{"compound": "Sc₂GaAlN₄", "space_group": "I4̄", "method": "M11", "calculated bandgap [eV]": 8.9}
{"compound": "SrNiCuZn", "space_group": "R3m", "method": "BLYP", "calculated bandgap [eV]": 0.0}
{"compound": "CsAu₂PSe₄", "space_group": "I222", "system": "under an applied pressure of 1.5 GPa", "method": "HSE", "calculated bandgap [eV]": 2.1}
{"compound": "Ag₄Zn₂Si₂Se₃S₅", "space_group": "P1", "system": "uniaxially strained by +4.5% along [100]", "method": "r²SCAN", "calculated bandgap [eV]": 1.7}
{"compound": "RbCd2BO3Br2", "space_group": "R32", "system": "on the lattice of RbZn2BO3Br2", "method": "PBEsol0", "calculated bandgap [eV]": 4.7}
{"compound": "NaRbBi₂S₄", "space_group": "C2", "method": "M06-HF", "calculated bandgap [eV]": 6.7}
{"compound": "NaErSe2", "space_group": "R-3m", "method": "HSE", "remark": "doubtful", "calculated bandgap [eV]": 2.7}
{"compound": "KAuCl₂", "space_group": "C2/m", "method": "r²SCAN", "calculated bandgap [eV]": 3.9}
{"compound": "ZrAu2Ga", "space_group": "Fm-3m", "system": "on the lattice of ZrCu2Ga", "method": "r²SCAN", "calculated bandgap [eV]": 0.0}
{"compound": "SrRu2O6", "space_group": "P-31m", "system": "-3% biaxial strain in the (0001) plane", "method": "DFT-LDA", "calculated bandgap [eV]": 0.0, "observed": "unstrained SrRu2O6 (P-31m): band gap 0.4 eV (single crystal, 10 K, Ru L3 RIXS)"}
{"compound": "potassium tantalum oxide (KTaO₃)", "space_group": "Pm3̄m", "system": "uniaxially strained by -1.2% along [001]", "method": "GW (G0W0 from PBE)", "calculated bandgap [eV]": 3.4, "observed": "unstrained KTaO3 (perovskite, Pm-3m): band gap 3.6 eV"}
{"compound": "Y₃As₂Se", "space_group": "C2/m", "method": "r²SCAN", "calculated bandgap [eV]": 0.0}
{"compound": "TaNb₃CN", "space_group": "Cm", "method": "HSE", "calculated bandgap [eV]": 0.0}
{"compound": "CuInSn", "space_group": "P6₃mc", "system": "using the AuInSn cell parameters", "method": "HISS", "calculated bandgap [eV]": 0.0}
{"compound": "Ba2LuBiO6", "space_group": "Fm-3m", "method": "SCAN", "calculated bandgap [eV]": 2.2}
{"compound": "Bi₂Sb₂SeSTe₄", "space_group": "P2/m", "method": "r2SCAN0", "calculated bandgap [eV]": 1.2}
{"compound": "Ba₅Nb₄O₁₅", "space_group": "P3̄m1", "method": "HLE17", "calculated bandgap [eV]": 2.9, "observed": "band gap 3.85 eV (layered perovskite)"}
{"compound": "Hf3TiSe5Te3", "space_group": "P3m1", "system": "at 2 GPa", "method": "HISS", "calculated bandgap [eV]": 0.0}
{"compound": "2H-tungsten(IV) sulfide", "space_group": "P6₃/mmc", "system": "under an applied pressure of 6 GPa", "method": "PBE0-1/3", "calculated bandgap [eV]": 2.1, "observed": "WS2 (2H, P63/mmc) at ambient pressure: band gap 1.3 eV (bulk)"}
{"compound": "ZnIn3PTe4", "space_group": "P1", "method": "AM05", "calculated bandgap [eV]": 0.8}
{"compound": "Lu₃HfPd₄", "space_group": "Cm", "system": "uniaxially strained by +1.6% along [001]", "method": "HSE", "calculated bandgap [eV]": 0.0}
{"compound": "CaWS₄", "space_group": "I4₁/a", "method": "r²SCAN", "calculated bandgap [eV]": 1.1}
{"compound": "Ag2In2SeS3", "space_group": "C2", "system": "+1.5% biaxial strain in the (001) plane, other dimensions held", "method": "evGW0@r2SCAN", "calculated bandgap [eV]": 1.2}
{"compound": "InGa3NAs3", "space_group": "Pm", "system": "+3% biaxial strain in the (010) plane, other dimensions held", "method": "DFT-LDA", "calculated bandgap [eV]": 0.0}
{"compound": "copper germanium telluride (Cu₂GeTe₃)", "space_group": "Imm2", "system": "uniaxially strained by -0.75% along [001]", "method": "HSE", "calculated bandgap [eV]": 0.0}
{"compound": "La₂Ni₂AsSb", "space_group": "Amm2", "method": "HSE", "calculated bandgap [eV]": 0.0}
{"compound": "MnAl₅", "space_group": "Amm2", "method": "HSE", "calculated bandgap [eV]": 0.0}
{"compound": "Bi₁₂SnO₂₀", "space_group": "I23", "system": "uniaxially strained by -2.4% along [111]", "method": "HSE", "calculated bandgap [eV]": 3.6, "observed": "unstrained Bi12SnO20 (I23): band gap 2.86 eV (powder, 295 K, diffuse reflectance)"}
{"compound": "CoCu₂In₂", "space_group": "P3m1", "method": "HSE12s", "calculated bandgap [eV]": 0.0}
{"compound": "lithium indium ditelluride (LiInTe₂)", "space_group": "P3̄m1", "system": "uniaxially strained by -1.5% along [112̄0]", "method": "r2SCAN+rVV10", "calculated bandgap [eV]": 0.4, "observed": "unstrained LiInTe2 (tetragonal, I-42d): band gap 1.5 eV (direct)"}
{"compound": "Mg₃Te₂S", "space_group": "Cc", "system": "biaxially strained by -0.75% in the (001) plane", "method": "M05-2X", "calculated bandgap [eV]": 5.3}
{"compound": "LaZnInGa₂", "space_group": "Imm2", "method": "HSE", "calculated bandgap [eV]": 0.0}